DFT results

With PBEsol, we obtain for Bi3In4Se [#121] an elastic modulus C33 of 43.30 GPa, an elastic modulus C44 of 11.83 GPa, a highest zone-center phonon frequency of the computed cell of 146.4 cm⁻¹, a Hill-averaged Poisson ratio of 0.377, a v_L (polycrystal) of 2.712 km/s and a polycrystalline transverse sound velocity of 1.206 km/s.
Calculations on CsFeF6 [R-3m] with HISS yield an elastic modulus C33 of 26.10 GPa, an elastic modulus C44 of 3.22 GPa, a maximum local spin moment of 2.669 Bohr magnetons, a Hill-averaged Poisson ratio of 0.313, a v_L (polycrystal) of 2.344 km/s and a polycrystalline transverse sound velocity of 1.222 km/s.
Calculations on MgCa4 [#87] with HSE06 yield an elastic modulus C33 of 34.19 GPa, an elastic modulus C44 of 15.78 GPa, a Hill-averaged Poisson ratio of 0.312, a v_L (polycrystal) of 4.415 km/s, a polycrystalline transverse sound velocity of 2.306 km/s and a Debye characteristic temperature from elastic data of 225.8 K.
With PBEsol, we obtain for IrY3Mg3Si2 [#189] an elastic modulus C33 of 138.0 GPa, an elastic modulus C44 of 72.84 GPa, a Hill-averaged Poisson ratio of 0.229, a v_L (polycrystal) of 5.431 km/s, a polycrystalline transverse sound velocity of 3.219 km/s and a Debye characteristic temperature from elastic data of 386.8 K.
With HISS, we obtain for GaHf2N [#194] an elastic modulus C33 of 314.3 GPa, an elastic modulus C44 of 134.6 GPa, a Hill-averaged Poisson ratio of 0.218, a v_L (polycrystal) of 5.396 km/s, a polycrystalline transverse sound velocity of 3.242 km/s and a Debye characteristic temperature from elastic data of 430.1 K.
Calculations on Ba2BN2Cl [#166] with PBEsol yield an elastic modulus C33 of 56.38 GPa, an elastic modulus C44 of 6.85 GPa, a Hill-averaged Poisson ratio of 0.380, a v_L (polycrystal) of 3.825 km/s, a polycrystalline transverse sound velocity of 1.682 km/s and a Debye characteristic temperature from elastic data of 197.2 K.
With PBEsol, we obtain for ZnCuLa2N [#123] an elastic modulus C33 of 173.0 GPa, an elastic modulus C44 of 44.40 GPa, a highest zone-center phonon frequency of the computed cell of 657.7 cm⁻¹, a Hill-averaged Poisson ratio of 0.278, a v_L (polycrystal) of 4.620 km/s and a polycrystalline transverse sound velocity of 2.560 km/s.
Calculations on Au2ScMg [#194] with PBEsol yield an elastic modulus C33 of 208.1 GPa, an elastic modulus C44 of 23.87 GPa, a Hill-averaged Poisson ratio of 0.343, a v_L (polycrystal) of 3.915 km/s, a polycrystalline transverse sound velocity of 1.913 km/s and a Debye characteristic temperature from elastic data of 240.2 K.
With PBEsol, we obtain for PtRbO6Cl [#149] an elastic modulus C33 of 64.45 GPa, an elastic modulus C44 of 13.46 GPa, a Hill-averaged Poisson ratio of 0.301, a v_L (polycrystal) of 4.491 km/s, a polycrystalline transverse sound velocity of 2.394 km/s and a Debye characteristic temperature from elastic data of 326.2 K.
With PBEsol, we obtain for TaScC2 [#166] an elastic modulus C33 of 454.8 GPa, an elastic modulus C44 of 189.8 GPa, a direction-averaged Drude plasma frequency of 3.651 eV, an in-plane Drude plasma frequency of 3.700 eV, a Drude ħω_p (c-axis component) of 3.552 eV and an orientation-averaged ρλ product of 24.30 10⁻¹⁶ Ω m².
With r²SCAN, we obtain for Ba2AgO2F [R-3m] an elastic modulus C33 of 54.17 GPa, an elastic modulus C44 of 12.13 GPa, a Hill-averaged Poisson ratio of 0.382, a v_L (polycrystal) of 3.593 km/s, a polycrystalline transverse sound velocity of 1.571 km/s and a Debye characteristic temperature from elastic data of 187.0 K.
Calculations on PtMo2S3Se3 [P3m1] with rVV10 yield an elastic modulus C33 of 46.65 GPa, an elastic modulus C44 of 17.18 GPa and a Hill-averaged Poisson ratio of 0.254.
Calculations on BiZrSc [#129] with PBEsol yield an elastic modulus C33 of 158.0 GPa, an elastic modulus C44 of 27.38 GPa and a Hill-averaged Poisson ratio of 0.344.
Calculations on AlZn2RbS4 [#121] with PBEsol yield an elastic modulus C33 of 40.66 GPa, an elastic modulus C44 of 17.44 GPa, a Hill-averaged Poisson ratio of 0.369, a v_L (polycrystal) of 4.429 km/s, a polycrystalline transverse sound velocity of 2.017 km/s and a Debye characteristic temperature from elastic data of 241.0 K.
Calculations on Al2Cu3PdZr2 [#156] with PBEsol yield an elastic modulus C33 of 256.4 GPa, an elastic modulus C44 of 62.18 GPa, a Hill-averaged Poisson ratio of 0.297, a v_L (polycrystal) of 5.742 km/s, a polycrystalline transverse sound velocity of 3.086 km/s and a Debye characteristic temperature from elastic data of 411.3 K.
Calculations on Pt3AgCa2 [#166] with PBEsol yield an elastic modulus C33 of 205.7 GPa, an elastic modulus C44 of 43.75 GPa, a Hill-averaged Poisson ratio of 0.310, a v_L (polycrystal) of 4.220 km/s, a polycrystalline transverse sound velocity of 2.216 km/s and a Debye characteristic temperature from elastic data of 277.3 K.
With PBEsol, we obtain for VNb2Si2 [#127] an elastic modulus C33 of 314.5 GPa, an elastic modulus C44 of 156.6 GPa, a Hill-averaged Poisson ratio of 0.242, a v_L (polycrystal) of 7.543 km/s, a polycrystalline transverse sound velocity of 4.401 km/s and a Debye characteristic temperature from elastic data of 592.5 K.
With HISS, we obtain for LaAuN [P4/nmm] an elastic modulus C33 of 199.4 GPa, an elastic modulus C44 of 54.48 GPa, a Hill-averaged Poisson ratio of 0.282, a v_L (polycrystal) of 4.340 km/s, a polycrystalline transverse sound velocity of 2.392 km/s and a Debye characteristic temperature from elastic data of 301.1 K.
With PBEsol, we obtain for ZrCu2Ga [P63/mmc] an elastic modulus C33 of 232.0 GPa, an elastic modulus C44 of 66.93 GPa, a Hill-averaged Poisson ratio of 0.303, a v_L (polycrystal) of 5.360 km/s, a polycrystalline transverse sound velocity of 2.851 km/s and a Debye characteristic temperature from elastic data of 385.9 K.
With HSE06, we obtain for PtRhTi2Ge2 [#187] an elastic modulus C33 of 229.5 GPa, an elastic modulus C44 of 32.77 GPa, a Hill-averaged Poisson ratio of 0.362, a v_L (polycrystal) of 5.135 km/s, a polycrystalline transverse sound velocity of 2.388 km/s and a Debye characteristic temperature from elastic data of 325.8 K.
With PBEsol, we obtain for hcp Pd [#194] an elastic modulus C33 of 305.4 GPa, an elastic modulus C44 of 33.43 GPa, a Hill-averaged Poisson ratio of 0.397, a v_L (polycrystal) of 4.689 km/s, a polycrystalline transverse sound velocity of 1.935 km/s and a Debye characteristic temperature from elastic data of 266.4 K. Experiment gives Pd (Fm-3m) a longitudinal speed of sound of 4.57 km/s (ultrasonic) and a Debye temperature of 275 K (from elastic constants, elastic constants extrapolated to 0 K). Experiment gives Pd (fcc, Fm-3m) a Poisson's ratio of 0.39 and a transverse speed of sound of 1900 m/s.
With PBEsol, we obtain for SnBeP2 [#122] an elastic modulus C33 of 127.9 GPa, an elastic modulus C44 of 63.20 GPa, a Hill-averaged Poisson ratio of 0.231, a v_L (polycrystal) of 6.030 km/s, a polycrystalline transverse sound velocity of 3.568 km/s and a Debye characteristic temperature from elastic data of 436.9 K.
Calculations on RuW2Ta2 [#139] with PBEsol yield an elastic modulus C33 of 433.9 GPa, an elastic modulus C44 of 113.4 GPa, a direction-averaged Drude plasma frequency of 4.846 eV, an in-plane Drude plasma frequency of 5.053 eV, a Drude ħω_p (c-axis component) of 4.403 eV and an orientation-averaged ρλ product of 10.70 10⁻¹⁶ Ω m².
Calculations on GaPd5Se [#123] with PBEsol yield an elastic modulus C33 of 199.8 GPa, an elastic modulus C44 of 62.35 GPa, a Hill-averaged Poisson ratio of 0.367, a v_L (polycrystal) of 4.650 km/s, a polycrystalline transverse sound velocity of 2.128 km/s and a Debye characteristic temperature from elastic data of 286.9 K.
Calculations on HfRu2Ge2 [#139] with PBEsol yield an elastic modulus C33 of 301.2 GPa, an elastic modulus C44 of 42.56 GPa, a Hill-averaged Poisson ratio of 0.368, a v_L (polycrystal) of 4.942 km/s, a polycrystalline transverse sound velocity of 2.261 km/s and a Debye characteristic temperature from elastic data of 299.7 K.
Calculations on SrPd2GaP [I4mm] with PBEsol yield an elastic modulus C33 of 131.9 GPa, an elastic modulus C44 of 48.20 GPa, a Hill-averaged Poisson ratio of 0.342, a v_L (polycrystal) of 4.342 km/s, a polycrystalline transverse sound velocity of 2.129 km/s and a Debye characteristic temperature from elastic data of 269.9 K.
With PBEsol, we obtain for Al7NP3As3 [#160] an elastic modulus C33 of 175.5 GPa, an elastic modulus C44 of 34.24 GPa, a Hill-averaged Poisson ratio of 0.366, a Vickers hardness H_V from an empirical formula of 3.770 GPa, a v_L (polycrystal) of 6.175 km/s and a polycrystalline transverse sound velocity of 2.838 km/s.
Calculations on Be2MgP2 [#164] with PBEsol yield an elastic modulus C33 of 184.1 GPa, an elastic modulus C44 of 42.40 GPa, a Hill-averaged Poisson ratio of 0.234, a v_L (polycrystal) of 8.403 km/s, a polycrystalline transverse sound velocity of 4.954 km/s and a Debye characteristic temperature from elastic data of 677.0 K.
Calculations on Au4LiY [#160] with PBEsol yield an elastic modulus C33 of 164.9 GPa, an elastic modulus C44 of 32.49 GPa, a direction-averaged Drude plasma frequency of 2.762 eV, an in-plane Drude plasma frequency of 3.134 eV, a Drude ħω_p (c-axis component) of 1.802 eV and an orientation-averaged ρλ product of 25.21 10⁻¹⁶ Ω m².
With HSE06, we obtain for Ga3InAsSb3 [#160] an elastic modulus C33 of 112.1 GPa, an elastic modulus C44 of 28.47 GPa, a Hill-averaged Poisson ratio of 0.256, a Vickers hardness H_V from an empirical formula of 4.649 GPa, a v_L (polycrystal) of 4.138 km/s and a polycrystalline transverse sound velocity of 2.370 km/s.
Calculations on SnInCa2 [#123] with HSE06 yield an elastic modulus C33 of 82.48 GPa, an elastic modulus C44 of 32.96 GPa, a Hill-averaged Poisson ratio of 0.199, a v_L (polycrystal) of 4.051 km/s, a polycrystalline transverse sound velocity of 2.484 km/s and a Debye characteristic temperature from elastic data of 269.1 K.
With PBEsol, we obtain for Ag2MgSrSi2 [#164] an elastic modulus C33 of 89.93 GPa, an elastic modulus C44 of 30.30 GPa, a Hill-averaged Poisson ratio of 0.272, a v_L (polycrystal) of 4.731 km/s, a polycrystalline transverse sound velocity of 2.646 km/s and a Debye characteristic temperature from elastic data of 322.3 K.